Calculated properties

## V2RuFe3O12 in Cc
r²SCAN+U results
volume per atom: 10 A^3/atom

## NiTmCaGe3 in Cmmm
r²SCAN results
volume per atom: 20 A^3/atom

## Mn4H9 in R-3m
r²SCAN results
volume per atom: 6 A^3/atom

## VLi2O2F in C2/m
r²SCAN+U results
volume per atom: 9 A^3/atom

## KMn2Cl6 in I-42m
r²SCAN+U+rVV10 results
volume per atom: 25 A^3/atom

## GeIrS in P21
r²SCAN results
volume per atom: 17 A^3/atom

## GdPaO4 in I41/amd
GGA-PBE results
volume per atom: 13 A^3/atom

## Bi2Ca4O7 in P2
r²SCAN results
volume per atom: 16 A^3/atom

## α-La2S3, ISPIN = 1
GGA-PBE results
volume per atom: 25 A^3/atom
expt.: La2S3 (Pnma): volume = 25.78 Å³/atom (diffraction)

## Ni3BaO6 in Cmcm
r²SCAN+U results
volume per atom: 13 A^3/atom

## Sr2LuTaO6 in C2/m
HSE results
volume per atom: 14 A^3/atom

## CsGaSnTe4 in P2
r²SCAN+rVV10 results
volume per atom: 42 A^3/atom